| crystal | space group | case | theory | remark | result | experiment |
|---|---|---|---|---|---|---|
| RuCoNi2Si8 | Cmmm | +2.25% biaxial strain in the (001) plane | r²SCAN | - | near-Fermi-level density of states (DOS, window half-width ≈ 0.4 eV) 0.246 states/eV per atom; strain-induced change in total energy 11.60 meV per atom; avg. in-plane stress (+ = tension) 5.818 GPa | - |
| hexagonal Rb3Cl2I | P-6m2 | on the lattice of K3Cl2I | DFT-LDA | - | min. optical phonon freq. at Γ (imag. as negative) 61.64 cm⁻¹ | - |
| tetragonal LaMnAl2 | P4/mmm | - | MACE-MPA-0 (machine-learned potential) | - | arithmetic mean of the Voigt and Reuss shear moduli 28.02 GPa; Hill-averaged Young's modulus 73.60 GPa; second-order elastic constant C11 68.63 GPa; second-order elastic constant C12 60.01 GPa; second-order elastic constant C13 57.83 GPa; second-order elastic constant C33 120.5 GPa | - |
| In2GaAl2As5 | R3m | - | CHGNet 0.3.0 (machine-learned potential) | - | atomic volume 25.8 A^3/atom | - |
| tetragonal Li2SrTa2S7 | I4/mmm | - | r²SCAN | - | near-Fermi-level density of states (DOS, window half-width ≈ 0.4 eV) 0.115 states/eV per atom | - |
| trigonal W3MoS3Se5 | P3m1 | -2% uniaxial strain along [11-20] | PBE+D3(BJ) | - | theoretical bandgap 0.39 eV | - |
| trigonal NaAgCl2 | P-3m1 | - | PET-OMat-S (machine-learned potential) | - | arithmetic mean of the Voigt and Reuss shear moduli 9.44 GPa; Hill-averaged Young's modulus 25.72 GPa; ω_max(Γ) of the simulation cell 228.8 cm⁻¹; relative energy vs. P3m1 ordering -2.301 meV per atom | - |
| hexagonal Hf4CdAlC2 | P-6m2 | - | r²SCAN | - | near-Fermi-level density of states (DOS, window half-width ≈ 0.2 eV) 0.384 states/eV per atom | - |
| TaVGe2Si2 | Cm | - | WC | - | density of states at the Fermi energy 0.338 states/eV per atom | - |
| rhombohedral Ag2TaNbO6 | R-3 | - | GGA-PBEsol | - | atomic volume 11.9 A^3/atom | - |
| tetragonal ZnBi2TiO6 | P4mm | - | DFT-LDA | - | atomic volume 12.9 A^3/atom | - |
| cubic MnZnCo4S8 | F-43m | - | GGA-PBE | - | largest local magnetic moment (spin contribution) 3.790 μ_B | - |
| tetragonal KLaTi2O6 | P4/mmm | - | GW (G0W0@PBE) | - | theoretical E_g (direct) 3.561 eV | - |
| VPt2Se4Te2 | P-3m1 | +2% biaxial strain in the (0001) plane, other dimensions held | PBE+D3(BJ) | - | magnetization M 0.16 Bohr magnetons per atom | - |
| rhombohedral Li2I3 | R-3c | - | GGA-PBEsol | - | near-Fermi-level density of states (DOS, window half-width ≈ 0.2 eV) 0.965 states/eV per atom | - |
| trigonal Zn8S5Se3 | P3m1 | - | GGA-PBE | - | atomic volume 21.4 A^3/atom | - |
| orthorhombic MnFePtNi | Pmmm | -1% biaxial strain in the (100) plane | revPBE | not the ground state | magnetization M 1.55 Bohr magnetons per atom | - |
| cubic NaBaNbBiO6 | F-43m | at 16 GPa | r²SCAN | - | atomic volume 13.4 A^3/atom | - |
| trigonal MgZn3S2Te2 | P3m1 | - | GGA-PBE | - | min. optical phonon freq. at Γ (imag. as negative) 33.49 cm⁻¹ | - |
| rhombohedral Cr3MnSi4 | R3 | - | DFT-LDA | - | a 6.375 Å; lattice parameter c 7.758 Å; ρ_calc 5.898 g/cm^3; average nearest-neighbour interatomic distance 2.265 Å; minimum distance from Cr to its nearest neighbors 2.278 Å; largest Cr–ligand distance in the first coordination shell 2.776 Å | - |
| rhombohedral ScGaN2 | R-3m | - | GGA-PBE | without LO-TO splitting | top zone-centre optical mode 619 cm⁻¹ | - |
| Ga2AlN3 | Immm | -3% uniaxial strain along [100] | HSE06@PBE | - | theoretical bandgap 2.41 eV | Ga2AlN3 (alloy, P63mc): band gap = 4.09 eV (film, photoluminescence peak) |
| ZrHfSiO6 | P2 | - | GGA-PBEsol | - | minimum distance from Si to its nearest neighbors 1.631 Å; largest Si–ligand distance in the first coordination shell 1.631 Å | - |
| orthorhombic Ga3AlP4 | Amm2 | +1.5% biaxial strain in the (001) plane | GGA-PBEsol | - | a 3.909 Å; lattice parameter b 7.817 Å; lattice parameter c 10.73 Å; ρ_calc 3.646 g/cm^3; average nearest-neighbour interatomic distance 2.369 Å; minimum distance from Al to its nearest neighbors 2.370 Å | - |
| trigonal copper aluminum ditelluride | P3m1 | -1% biaxial strain in the (0001) plane | GGA-PBEsol | - | strain-induced change in total energy 1.997 meV per atom; avg. in-plane stress (+ = tension) -1.142 GPa | - |
| GaAlO3 | R3c | - | GGA-PBE | - | E_f -2.38 eV/atom | - |
| monoclinic SnGe3S4 | C2/m | - | r²SCAN | - | E_f -0.21 eV/atom | - |
| ScGaO3 | R32 | - | GGA-PBEsol | - | effective mass of electrons 0.44 m0 | - |
| orthorhombic W2TeO9 | Cmmm | - | GGA-PBE | - | largest Te–ligand distance in the first coordination shell 1.931 Å | - |
| Zr2S3Te | P3m1 | -1.5% biaxial strain in the (0001) plane | r²SCAN | - | near-Fermi-level density of states (DOS, window half-width ≈ 0.2 eV) 0.467 states/eV per atom | - |
| anatase TiO2 | I41/amd | -2.4% biaxial strain in the (001) plane | GGA-PBE | - | a 3.711 Å; lattice parameter c 10.09 Å; ρ_calc 3.818 g/cm^3; average nearest-neighbour interatomic distance 1.918 Å; minimum distance from Ti to its nearest neighbors 1.918 Å; largest Ti–ligand distance in the first coordination shell 2.037 Å | unstrained TiO2 (anatase, I41/amd): a = 3.785, c = 9.513 Å (powder, diffraction database), density = 3.9 g/cm³ |
| orthorhombic CuInPI | I212121 | -1.5% biaxial strain in the (100) plane | GGA-PBEsol | - | atomic volume 26.0 A^3/atom | - |